[r2SCAN] NbMoO4 (I4_1md, no. 109): mass per unit volume = 5.92 g cm⁻³, formation energy ΔEcp relative to the most competing phases = 43 meV atom⁻¹, crystal binding energy relative to isolated atoms = 6.34 eV/atom
[PBE] InAlO3 (C2/m, no. 12): bulk modulus B0 = 141 GPa
[DD-r2SCANH] K2BeC4 (I-42d): offset of the lowest direct gap above the band gap computed with DD-r²SCANH = 0.00 eV
[PBE] PbO2 (P42/nmc): formation enthalpy = -0.7 eV/atom [observed: PbO2 (tetragonal, P42/mnm): formation enthalpy -277.4 kJ/mol (298 K)]
[r2SCAN] ScMnZn (P4_122, no. 91): mass per unit volume = 5.41 g cm⁻³, formation energy ΔEcp relative to the most competing phases = -14 meV atom⁻¹, crystal binding energy relative to isolated atoms = 3.20 eV/atom, Fermi-level density of states = 0.73 per eV per atom
[r2SCAN] TaMo3Be8 (P3m1, no. 156): atomic volume = 11 Å^3/atom
[r2SCAN] Ru2CrSi (Fm-3m, no. 225): mass per unit volume = 9.22 g cm⁻³, formation energy ΔEcp relative to the most competing phases = -189 meV atom⁻¹, crystal binding energy relative to isolated atoms = 5.71 eV/atom
[r2SCAN+rVV10] YCoSi2 (Cmcm, no. 63): computed band gap Eg = 0.0 eV
[r2SCAN] NaPd2Sb2 (I4/mmm, no. 139): atomic volume = 23 Å^3/atom
[rev-vdW-DF2] CuSn2P2 (R-3m): atomic volume = 21 Å^3/atom
[r2SCAN] Ca2Bi (I4/mmm): atomic volume = 33 Å^3/atom [observed: volume 30.71 Å³/atom (diffraction)]
[r2SCAN+U] anhydrous alum KTi(SO4)2: mass per unit volume = 2.72 g cm⁻³, formation energy ΔEcp relative to the most competing phases = -14 meV atom⁻¹